[HSE06 hybrid DFT] Na3 O7 Si2 Y1 (#173): computed energy gap = 5.76 eV
[HSE06 hybrid DFT] O7 Sn1 Zr3 (#11): computed energy gap = 3.73 eV
[HSE06 hybrid DFT] Ba3 Mo1 N4 (#61): computed energy gap = 2.81 eV
[HSE06 hybrid DFT] rosiaite (lead metaantimonate): computed energy gap = 3.47 eV [measured: optical gap = 3.54 eV (taking the edge as indirect, at an unstated temperature, by diffuse reflectance, on a powder)]
[HSE06 hybrid DFT] cubic potassium hexafluorosilicate (#225): computed energy gap = 10.14 eV [measured: optical gap = 9.6 eV (powder, 7.3 K, exciton peak in synchrotron VUV luminescence excitation spectrum)]
[r2SCAN+U] Mo2 O6 V1 (#136): computed energy gap = 0.00 eV
[HSE06 hybrid DFT] CeGeO4 (I41/amd): computed energy gap = 3.43 eV
[HSE06 hybrid DFT] kesterite Ag2ZnSnTe4: computed energy gap = 0.90 eV
[r2SCAN meta-GGA] Ba2Zn3F10 (C2/m): computed energy gap = 5.30 eV
[r2SCANh] Nb1 O12 P3 Sn1 (#161): computed energy gap = 4.52 eV
[HSE06 hybrid DFT] zinc sulfate (ZnSO4) (#82): computed energy gap = 6.71 eV
[DD-r2SCANH with spin-orbit coupling] Cd2 Cu1 Ga1 S3 Se1 (#8): computed energy gap = 1.87 eV